We ran PBEsol on Mn2Co3Si [Cmmm, orthorhombic] and found that its mean density of states in a window of roughly ±0.4 eV centred on E_F is 0.568 states/eV per atom, its spin polarization around the Fermi energy is 70.76 % and its maximum local spin moment is 3.018 Bohr magnetons.

When ordered Zr2.5Ti0.5Si2 [P4/m, tetragonal] is calculated with PBEsol, the formation energy from the elements is -0.94 eV per atom.

When K2PtSb2 [Cmcm] is calculated with HSE06, the formation energy from the elements is -0.57 eV per atom.

We ran HSE06 on HfO2 [P4_2/nmc, tetragonal] and found that its average volume per atom is 10.9 Å^3/atom. Experimentally, HfO2 (P21/c) has a volume of 11.53 Å³/atom (diffraction).

We ran PBEsol on ScMnGe [P-62m] and found that its lattice constant a is 6.516 Å, its cell parameter along the c axis is 3.857 Å, its mass density is 6.060 g/cc, its mean distance to the closest neighbouring atom is 2.561 Å and its separation of the closest pair of atoms is 2.439 Å. As measured, it has a = 6.677 Å.

We ran r²SCAN on the neutral point defect B_i in NaBH3 [P-1, triclinic] (60-atom cell, μ_i = μ_i(pure element)) and found that its E_f is 3.02 eV.

When the (010) face of ordered InP0.8Sb0.2 [Imm2, orthorhombic] (thickness t = 10.6 Å) is calculated with r²SCAN, the electron affinity is 4.09 eV.

When the (100) face of Cd4FeOSe4 [I-4, tetragonal] (thickness t = 4.5 Å) is calculated with PBEsol+DMFT, the largest local d moment surviving at long times in the paramagnet is 3.334 Bohr magnetons and the highest instantaneous on-site magnetic moment of the d electrons is 3.410 Bohr magnetons.

We ran MS-B86bl on the neutral point defect V_Nb in Ta2NbO6 [P4_2/mnm, tetragonal] (36-atom cell, μ_i = μ_i(pure element)) (remark: doubtful: it includes the strain energy of another functional's geometry) and found that its E_f is 0.07 eV.

When C40 TaGe2 [P6422] is calculated with r²SCAN, the lattice constant a is 4.972 Å, the cell parameter along the c axis is 6.743 Å, the mass density is 11.26 g/cc, the mean distance to the closest neighbouring atom is 2.660 Å and the separation of the closest pair of atoms is 2.653 Å. Experiment gives it a = 4.95, c = 6.74 Å (hexagonal) and a density of 11.28 g/cm³ (CrSi2 type, pycnometric).

We ran r²SCAN on the point defect Mn_Mo (next to 3 C and 3 N) in Mo3RuC2N2 [P-3m1, trigonal] (1 in every 12 substituted) and found that its lattice constant a is 2.879 Å, its cell parameter along the c axis is 11.14 Å, its average bond length at the dopant site (6 nearest neighbors) is 2.106 Å and its change in average atomic volume is -1.179 %.

We ran r2SCAN+SOC on the (100) face of TaW4Mo4 [I4/mmm, tetragonal] (thickness t = 18.9 Å) (remark: doubtful: it includes the strain energy of another functional's geometry) and found that its surface energy γ is 3.90 J m⁻².